First-principles data

Mo, +1.2% uniaxial strain along [001]; r2SCAN; mean atomic volume 15.8 Å³/atom [experiment: unstrained Mo (Im-3m): volume = 15.59 Å³/atom (diffraction)]
VRh8 (No. 139), at 6 GPa; PET-OMAD-S (machine-learned potential); mean atomic volume 13.1 Å³/atom
AgNiIn2 (No. 156), at 12 GPa; PBEsol; mean atomic volume 16.6 Å³/atom
Ir2RhAl4 (No. 166); HSE06; mean atomic volume 14.6 Å³/atom